Simulation summary

DFT (r2SCAN) predicts that BiNbO4 (bismuth niobate) in C2221 has a volume of 18.0 Å³ per atom. When BiNbO4 (P-1) is measured, the volume is 13.55 Å³/atom (diffraction).